Calculated properties

Li3BiZn2O6 (C2/m) was studied in the RPA on the volume (on r²SCAN's orbitals), where its volume by the RPA equals 10.08 Å³ per atom.

The (210) surface of CaPdBi intermetallic (Pnma, No. 62) was studied in DFT-r2SCAN, where its work function equals 3.60 eV.

The (101) surface of Al1 N3 Si1 Sr1 (P2₁, No. 4) was studied in DFT-r2SCAN, where its surface energy equals 1.57 J/m².

K₂CuP (potassium copper phosphide) (Cmcm, No. 63) was studied in AFQMC on cohesion (with the RPA's size correction), where its cohesive energy by AFQMC equals 2.616 eV per atom and its share of the cohesive energy that comes from correlation equals 57 %.

Within DFT-r2SCAN, the (211) surface of Pd₄Au₄Cd intermetallic (I4/mmm, No. 139) is found to have a surface energy of 1.35 J/m².

tristrontium aluminate (Sr₃Al₂O₆) (C2/c, No. 15) was studied in diffusion Monte Carlo on cohesion (with LDA's fixed nodes, against r²SCAN), where its correction by diffusion Monte Carlo to the cohesive energy equals -0.04 eV per atom.

Within G0W0 from r²SCAN (with r²SCAN's spin-orbit coupling added), As2 S2 Te1 (C2/m, No. 12) is found to have a theoretical least direct gap by G0W0 with spin-orbit coupling of 1.31 eV and a theoretical excess of the least direct gap over the band gap by G0W0 with spin-orbit coupling of 0.18 eV.

Within DFT-r2SCAN, the (100) surface of CuAl2-type Ta2Ni (I4/mcm) (no spin) is found to have a work function of 3.67 eV.

In the lab, GaP (P63mc) shows a band gap of 2.19 eV (nanostructure, film, 10 K, photoluminescence excitation). wurtzite gallium(III) phosphide was studied in DFT-HSE06, where its theoretical band gap equals 2.20 eV.

In experiments on Cs2LiGaF6 (P-3m1), the volume is 17.20 Å³/atom (diffraction). Cs₂LiGaF₆ (cesium lithium gallium fluoride) (P-3m1, No. 164) was studied in DFT-r2SCAN, where its volume equals 17.0 Å³ per atom.

Within r²SCAN+DMFT at 600 K, paramagnetic, LiMoO(PO4) (P-1) is found to have a largest instantaneous local moment along one axis by DMFT of 2.89 μB and a paramagnet's largest lasting local moment along one axis by DMFT of 2.71 μB.

Within r²SCAN+U, In₃VO₆ (indium vanadium oxide) (R-3, No. 148) is found to have a formation energy of -2.05 eV per atom.

Within DFT-r2SCAN, Ti4AlGe6Si (I-4m2) is found to have a volume of 15.7 Å³ per atom.

SrAg₁₀Al₂ intermetallic (P4/nmm, No. 129) was studied in DFT-r2SCAN, where its magnetic moment equals 0.00 μB per atom.

ilmenite TiSnO₃ was studied in HSE06+D3, where its theoretical least direct gap equals 2.21 eV, its density equals 4.88 g/cm³ and its energy above competing phases equals 44 meV/atom.

Experiment gives TiS (P63/mmc) a formation enthalpy of -282.1 kJ/mol (298.15 K). titanium(II) sulfide (TiS) (P-6m2, No. 187) was studied in DFT-r2SCAN, where its formation energy equals -1.65 eV per atom.

In experiments on PtGeSe (Pca21), the volume is 18.24 Å³/atom (diffraction). PtGeSe (Pca21) was studied in HSEsol, where its volume equals 17.9 Å³ per atom.

Within DFT-r2SCAN, V₉O₂₂ (vanadium oxide) (P2₁/m, No. 11) is found to have a volume of 12.2 Å³ per atom.

Within diffusion Monte Carlo on cohesion (with LDA's fixed nodes), SiC4H8Br4 (P-421c) is found to have a cohesive energy by diffusion Monte Carlo of 3.67 eV per atom.

Within DFT-r2SCAN, Ba8HfTi7O24 (I4mm) is found to have a density of 6.31 g/cm³, an energy above competing phases of 6 meV/atom and a cohesive energy of 6.52 eV/atom.

CdZn₂O₃ (cadmium zinc oxide) (Imm2, No. 44) (gap: HSE06, wavelength: 589, thickness: 500) was studied in r²SCAN+rVV10 with independent particles and HSE06's gap, where its spread of the onset of absorption between polarisations equals 0.01 eV, its absorption coefficient at 589 nm equals 9.46 per μm, its limiting solar efficiency of a film 500 nm thick equals 28.5 % and its electronic permittivity by independent particles equals 4.51.

The (10-10) surface of Nb₄GaC₂ (niobium gallium carbide) (P6₃/mmc, No. 194) was studied in DFT-r2SCAN, where its surface energy equals 2.28 J/m².

Within r²SCAN+rVV10, Reuss's bound at 300 K, chalcopyrite cadmium silicon arsenide is found to have a Reuss bulk modulus at 300 K by r2SCAN of 69.0 GPa.

Rb₂MnSn₃O₈ (rubidium manganese tin oxide) (R3m, No. 160) was studied in DFT-HSE06, where its volume equals 17.2 Å³ per atom.